Computed values

formula & symmetry & system & method & V/N [Å3/atom] & observed \\
\hline
tin germanide (SnGe7) & P-4m2, #115 & - & optB86b-vdW & 25.3 & - \\
NbNiSi & P-62m & - & GGA-PBEsol & 13.3 & - \\
Sn6SiO8 & F-43m, #216 & at a pressure of 7.5 GPa & GGA-PBEsol & 16.0 & Sn6SiO8 (P63mc) at ambient pressure: volume = 18.77 Å³/atom (diffraction) \\
Mg4SeO3 & Pm-3m, #221 & - & GGA-PBEsol & 12.5 & - \\
PdAu2Zn & I-4m2 & - & BEEF-vdW & 16.9 & - \\
CuAu-type copper indium sulfide & - & (110) in-plane biaxial strain of -1.5% & HSE & 21.3 & unstrained CuInS2 (I-42d): volume = 21.04 Å³/atom (diffraction) \\
manganese cobalt germanide (Mn2CoGe) & F-43m, #216 & - & PET-OMat-S (machine-learned potential) & 11.8 & - \\
SnSi4Ge5 & Imm2, #44 & - & r²SCAN & 22.6 & - \\
Cs2K2ZnP2 & R-3m & -0.75% biaxial strain in the (11-20) plane & WC & 36.9 & - \\
Sn2Pb5Si & R3m & - & HSE & 37.0 & - \\
Li2MgZnBi2 intermetallic & P-4m2, #115 & - & HSE & 24.6 & - \\
gold zinc germanide (Au2ZnGe) & Fm-3m, #225 & - & rSCAN & 17.1 & - \\
half-Heusler TiPtGe & F-43m, #216 & at a pressure of 12 GPa & LDA & 15.9 & - \\
K2MgC2O6 & R-3m & - & HSE & 12.3 & - \\
CaN2Cl2 & C2/m, #12 & (001) in-plane biaxial strain of +1.6% & r2SCAN+rVV10 & 25.9 & - \\
MgTiIrAl intermetallic & F-43m, #216 & (001) in-plane biaxial strain of +1.6% & MACE-MPA-0 (machine-learned potential) & 15.5 & - \\
beryllium indium aluminum telluride (BeInAlTe4) & I-4, #82 & - & GGA-PBEsol & 30.0 & - \\
Cd3SSe2 & P3m1, #156 & - & GGA-PBEsol & 27.0 & - \\
Ba2Pd2SiGe5 & Amm2, #38 & - & SevenNet-0 (machine-learned potential) & 22.0 & - \\
SiGe & P-3m1 & - & GGA-PBEsol & 21.3 & - \\
Pd2Ag2Zn intermetallic & I4/mmm, #139 & - & LDA & 14.5 & - \\
vanadium tantalum niobium carbide (VTa4NbC6) & P-3m1, #164 & - & GGA-PBEsol & 10.6 & - \\
TaNbW2 intermetallic & Fm-3m, #225 & - & GGA-PBEsol & 16.5 & - \\
Sn2HfSiO6 & R3 & - & sX-LDA & 14.6 & - \\